Computed values

When BeCdZn2Te4 (space group P-4m2) is calculated with LDA, the computed direct band gap is 1.158 eV. We ran r2SCAN-L on MoSnSSe3 (space group P3m1) (remark: doubtful: it includes the strain energy of another functional's geometry) and found that its heat of formation is -0.3 eV/atom. When Hg4MgZnSe4Te2 (space group C222) is calculated with r2SCAN, the average bond length from Mg to its 4 closest atoms is 2.609 Å. When ordered Sr0.5Ca0.5AgGa (space group P-3m1) is calculated with optPBE-vdW (remark: without LO-TO splitting), the maximum zone-center phonon frequency (no LO-TO splitting) is 177 cm^-1. When BaSeO4 (space group I41/amd) is calculated with r2SCAN+rVV10, the heat of formation is -1.9 eV/atom. In the lab, BaSeO4 (Pnma) shows a formation enthalpy of -280 kcal/mol (298 K). When ZrNbMoP3 (space group R3) is calculated with PET-MAD-S 1.6 (machine-learned potential), the lowest zone-center optical phonon frequency (negative if imaginary) is 173.9 cm^-1. When B4P2AsSb (space group P3m1) is calculated with PBEsol+D3, the average volume per atom is 13 Å³/atom. We ran BEEF-vdW on AuF2 (space group Cmce) (+2% uniaxial strain along [001]) (remark: doubtful: it relaxed to a cell whose proportions differ from the given one's by over 8%) and found that its mean density of states in a window of roughly ±0.2 eV centred on EF is 0.507 states/eV per atom, its strain energy per atom is 0.271 meV/atom and its uniaxial normal stress (compression negative) is 0.332 GPa. We ran HSEsol on Nb7W (space group I4/mmm) and found that its mean density of states in a window of roughly ±0.2 eV centred on EF is 1.003 states/eV per atom. We ran PBEsol on ordered Hf0.5Zr1.5Pd (space group P4mm) and found that its bulk modulus B is 138 GPa. We ran HSE06 on Co2AlGe2 (space group P-3m1) (-1% biaxial strain in the (0001) plane) and found that its average volume per atom is 13 Å³/atom. We ran PBEsol on MgCd3O4 (space group Pmmm) (remark: without LO-TO splitting) and found that its maximum zone-center phonon frequency (no LO-TO splitting) is 478 cm^-1. We ran HSE06 on Ti2NbSi3 (space group P-6m2) (on the lattice of Ti2NbAl3) and found that its computed band gap Eg is 0.0 eV. When K2HfH6 (space group P-62m) ((0001)-plane biaxial strain: +0.5%) is calculated with PBEsol, the lowest zone-center optical phonon frequency (negative if imaginary) is 83.33 cm^-1, the ⟨ε∞⟩ is 3.845, the direction-averaged n(0) is 1.961 and the signed birefringence (nε − nω) is 0.185. When MgMnO3 (space group R-3) is calculated with LDA (remark: not the ground state), the highest spin moment of any atom is 2.926 μB. Experiment gives MgMnO3 (R-3) an ordered moment of 2.527 μB (for Mn, 3 K, powder neutron diffraction). We ran r2SCAN on HfTi3Ga2 (space group P-3m1) and found that its heat of formation is -0.4 eV/atom. We ran r2SCAN on GaAlAsSb (space group P3m1) (-1.2% biaxial strain in the (0001) plane) and found that its lattice constant a is 4.113 Å, its lattice constant c is 6.914 Å, its mass density is 4.809 g/cm3, its mean distance to the closest neighbouring atom is 2.501 Å, its minimum first-shell coordination distance d_min of Sb is 2.580 Å and its maximum distance from Sb to its first-shell neighbors is 2.679 Å. When La4N3 (space group Pm-3m) (keeping the Y4N3 lattice) is calculated with HSE06, the computed band gap Eg is 0.0 eV. When CaLaAu2 (space group Fm-3m) is calculated with WC, the computed band gap Eg is 0.0 eV. We ran BEEF-vdW on LaScZn2 (space group P4/mmm) (remark: without LO-TO splitting) and found that its maximum zone-center phonon frequency (no LO-TO splitting) is 183 cm^-1. We ran HSE06 on ordered In0.5Al1.5O3 (space group Cm) and found that its average volume per atom is 11 Å³/atom. We ran PBEsol on LiBa2AgP2 (space group P-6m2) and found that its Debye temperature derived from elastic moduli is 294.0 K. We ran r2SCAN+D3(BJ) on ordered GaSe0.5S0.5 (space group R3m) (+1% strain applied along the [1-100] axis) (remark: without LO-TO splitting) and found that its maximum zone-center phonon frequency (no LO-TO splitting) is 346 cm^-1. Measurements on unstrained GaSe0.5S0.5 (alloy, layered hexagonal, P63/mmc) find a highest zone-centre phonon of 340 cm⁻¹ (Raman spectroscopy). When MgHe2TiF6 (space group Fm-3m) is calculated with SevenNet-l3i5 (machine-learned potential), the lowest zone-center optical phonon frequency (negative if imaginary) is 33.56 cm^-1. We ran r2SCAN on ordered PbGe0.5Sn0.5 (space group P3m1) ((0001)-plane biaxial strain: -0.8%) and found that its mean density of states in a window of roughly ±0.2 eV centred on EF is 0.154 states/eV per atom, its strain energy per atom is 0.986 meV/atom and its mean in-plane stress (negative in compression) is -0.633 GPa. When SrHfPt2 (space group P4/mmm) is calculated with HSE06, the elastic stiffness coefficient c13 is 56.42 GPa, the elastic stiffness coefficient c33 is 159.6 GPa, the elastic stiffness coefficient c44 is 30.27 GPa, the Poisson's ratio from the Hill-averaged bulk and shear moduli is 0.313, the polycrystalline longitudinal sound velocity is 3.452 km s⁻¹ and the transverse wave speed cT in a polycrystalline solid is 1.802 km s⁻¹. When ordered ScGa0.5Al0.5 (space group Pmma) is calculated with r2SCAN, the e-ph coupling constant is 0.231 and the electronic mean free path at T = 300 K is 9.118 nm. We ran HISS on Ba2SeH2 (space group I4/mmm) ((100)-plane biaxial strain: +0.5%) and found that its average volume per atom is 24 Å³/atom. When WSnO4 (space group Cmmm) is calculated with PBEsol, the transverse wave speed cT in a polycrystalline solid is 3.195 km s⁻¹ and the Debye temperature derived from elastic moduli is 458.8 K. When Pt6CdAg3 (space group Pm) ((010)-plane biaxial strain: +2.25%) is calculated with PBEsol, the average volume per atom is 16 Å³/atom. We ran r2SCAN on L12 ZrPt3 (space group Pm-3m) ((001)-plane biaxial strain: +0.75%) and found that its average volume per atom is 16 Å³/atom. When unstrained ZrPt3 (Pm-3m) is measured, the volume is 15.88 Å³/atom (diffraction). When YPd2Ge2 (space group I4/mmm) is calculated with r2SCAN, the lattice constant a is 4.242 Å, the lattice constant c is 10.12 Å, the mass density is 8.154 g/cm3, the mean distance to the closest neighbouring atom is 2.615 Å, the minimum first-shell coordination distance d_min of Y is 3.235 Å and the maximum distance from Y to its first-shell neighbors is 3.301 Å.